Calculated properties

Compound; Space group; Case; Theory; Remark; Result; experiment
NbBiRb2O6; Fm-3m; -; rSCAN; -; volume per atom 14.2 Å³/atom; -
Ni3Fe13; P4/mmm; -; DFT (PBEsol); -; "ρ_calc 8.480 g/cm^3; mean NN distance 2.427 Å; a-axis length 5.592 Å; length of lattice vector c 5.649 Å; ⟨dNN⟩ (Ni site, 8-fold coordination) 2.432 Å"; -
Ti2N; P-3m1; -; SevenNet-0 (machine-learned potential); doubtful: the cell is unstable against strain in DFT; K0 127 GPa; -
Ti2Au2Rb2PN3; Fmm2; -; HSE06 hybrid DFT; -; computed VBM–CBM gap 1.28 eV; -
TaVNb2O10; Cm; -; DFT (PBEsol); -; directionally averaged hole effective mass (harmonic mean) 2.990 m_e; -
CuBiSrS3; Cmcm; -; DFT (PBEsol); doubtful: it includes the strain energy of another functional's geometry; ΔEf -0.94 eV/atom; -
W2TaTi; Pmmm; -; PET-OMAD-S (machine-learned potential); -; volume per atom 16.1 Å³/atom; -
MgCo7O8; P3m1; -0.75% uniaxial strain along [0001]; DFT (PBE); not the ground state; total magnetic moment per atom 1.31 μB/atom; -
Ga2AlPAs2; I-4m2; -3.6% biaxial strain in the (100) plane, other dimensions held; PBEsol+D3(BJ); -; "directionally averaged hole effective mass (harmonic mean) 0.216 m_e; energy relative to the unstrained structure 35.55 meV per atom; ⟨σ∥⟩ (tension positive) -7.875 GPa"; -
WS2; P63/mmc; +2.4% [11-20] uniaxial strain, lateral dimensions fixed; PBE+D3(BJ); -; "mean NN distance 2.405 Å; shortest W nearest-neighbour distance 2.405 Å; longest W–neighbour distance in the first coordination sphere 2.421 Å"; -
TaAlSr2O6; P4/mmm; -; DFT (PBEsol); doubtful; directionally averaged hole effective mass (harmonic mean) 1.229 m_e; -
Al2Ga4P5Sb; Cm; +0.8% (010) biaxial strain; DFT (PBEsol); -; computed VBM–CBM gap 0.48 eV; -
rutile-type IrO2; -; +1.5% (001) biaxial strain; DFT (PBEsol); -; "a-axis length 4.552 Å; length of lattice vector c 3.133 Å; ρ_calc 11.47 g/cm^3; mean NN distance 1.977 Å; shortest Ir nearest-neighbour distance 1.977 Å; longest Ir–neighbour distance in the first coordination sphere 1.999 Å"; "unstrained IrO2 (P42/mnm): density 11.7 g/cm³; unstrained IrO2 (rutile, P42/mnm): a = 4.499, c = 3.153 Å (300 K, synchrotron powder XRD)"
delta′-NbN; P63/mmc; +2.4% uniaxial strain along [0001], other dimensions held; PET-MAD-S 1.6 (machine-learned potential); -; "energy relative to the unstrained structure 11.26 meV per atom; uniaxial stress σ (positive in tension) 14.26 GPa"; -
ordered Ta0.5Nb0.5MoP2; Imm2; +0.8% (100) biaxial strain; DFT (PBE); -; "a-axis length 3.257 Å; cell length b 13.18 Å; length of lattice vector c 5.726 Å; ρ_calc 7.969 g/cm^3; mean NN distance 2.493 Å; shortest Mo nearest-neighbour distance 2.476 Å"; -
ordered In0.4Ga0.2Al0.4Sb; Cm; -; r2SCAN meta-GGA; -; directionally averaged hole effective mass (harmonic mean) 0.115 m_e; -
NiMnVSi; F-43m; P = 16 GPa; DFT (PBE); -; total magnetic moment per atom 0.41 μB/atom; -
cubic Cs3Sb; Fm-3m; -3% uniaxial strain along [110]; r2SCAN meta-GGA; -; "energy relative to the unstrained structure 1.568 meV per atom; uniaxial stress σ (positive in tension) -0.325 GPa"; -
Cu4ScY3; Im-3m; +3% (001) biaxial strain; DFT (PBE); -; ⟨σ∥⟩ (tension positive) 3.514 GPa; -
TiSiC2; R3m; ε_[11-20] = +0.8%, uniaxial; GLLB-SC; doubtful; directionally averaged hole effective mass (harmonic mean) 1.444 m_e; -
ordered CdSe0.5Te0.5; P3m1; -; BLYP; -; "isotropic shear modulus μ (Hill approximation) 12.59 GPa; Young's modulus (Voigt–Reuss–Hill average) 33.77 GPa; second-order elastic constant C11 52.92 GPa; second-order elastic constant C12 29.69 GPa; second-order elastic constant C13 23.05 GPa; second-order elastic constant C33 61.43 GPa"; -
ReWSTe3; P3m1; -; optB88-vdW; -; ΔEf -0.04 eV/atom; -
TaScSe2Te2; P3m1; ε_[11-20] = +1%, uniaxial; PBE+D3(BJ); -; mean lateral strain ε_lat -0.337 %; -
VTa4C5; R-3m; +2% (0001) biaxial strain; optB88-vdW; -; density of electronic states g(E) within roughly 0.2 eV on either side of the Fermi level 0.401 states/eV per atom; -
TiTaSi4; C2/m; -0.5% biaxial strain in the (001) plane; DFT (PBE); -; density of electronic states g(E) within roughly 0.4 eV on either side of the Fermi level 0.403 states/eV per atom; -
ordered Hg0.5Mg0.5Se; P3m1; ordering with P3m1 symmetry, 25% of pairs unlike; RPBE; doubtful: it includes the strain energy of another functional's geometry; total-energy difference E − E(ordered P63mc) -5.289 meV per atom; -
TiGe; F-43m; in the unit cell of SnGe; HSE06 hybrid DFT; -; computed smallest direct gap 0.940 eV; -
PbGe7; P3m1; -; revTPSS; doubtful: it includes the strain energy of another functional's geometry; ΔEf 0.14 eV/atom; -
Hf2WNbO8; Cm; -; r2SCAN meta-GGA; doubtful; ΔEf -2.96 eV/atom; -
GaInNAs; R3m; -; DFT (PBE); without LO-TO splitting; ω_max(Γ) 516 cm^-1; -
SnGe2Si2; R3m; -; PET-OMat-S (machine-learned potential); -; lowest zone-centre optic mode frequency (negative when imaginary) 43.43 cm^-1; -
PdPtGeSi; Pm; ε_[100] = -2%, uniaxial; PET-OMat-S (machine-learned potential); -; volume per atom 15.9 Å³/atom; -